Computed values

1. Gd2Ni4Si5 (Cmcm): PBE+U largest atomic spin magnetic moment 6.990 μ_B
2. Pr2TiAlO6 (R-3), uniaxial strain ε = -1% along [0001]: r²SCAN largest atomic spin magnetic moment 2.138 μ_B
3. Sr3FeIr2O9 (Cmcm): PBE+U largest atomic spin magnetic moment 4.240 μ_B
4. VO2 (vanadium dioxide) (I4/m): GGA-PBEsol largest atomic spin magnetic moment 1.018 μ_B
5. V6O7F5 (Amm2), Amm2 site ordering, fraction of unlike pairs = 60%: HSE largest atomic spin magnetic moment 1.570 μ_B
6. NbNiAs (Pnma): GGA-PBE largest atomic spin magnetic moment 0.000 μ_B
7. Y3CrO6 (Cmc21): PBE+U largest atomic spin magnetic moment 2.920 μ_B
8. VAsP (Pnma): GGA-PBE largest atomic spin magnetic moment 0.000 μ_B
9. Cr23B2C4 (Imm2): GGA-PBE largest atomic spin magnetic moment 0.000 μ_B
10. CrPS4 (C2/m), -2.25% biaxial strain in the (001) plane, other dimensions held: DFT-LDA largest atomic spin magnetic moment 2.978 μ_B, E(ε) − E(0) 9.605 meV per atom, average in-plane stress (tensile positive) -3.850 GPa [lab value: CrPS4 (C2/m): ordered moment 2.8 μB (for Cr, give or take 0.1, at 3 K, by neutron diffraction, on a powder)]
11. ordered MnSe0.5Te0.5 (P2/m), uniaxial [001] strain of +3%, laterally clamped: r²SCAN largest atomic spin magnetic moment 4.407 μ_B, E(ε) − E(0) 6.830 meV per atom, uniaxial normal stress (compression negative) 2.997 GPa
12. Ce2YScO6 (P3m1): r²SCAN largest atomic spin magnetic moment 0.954 μ_B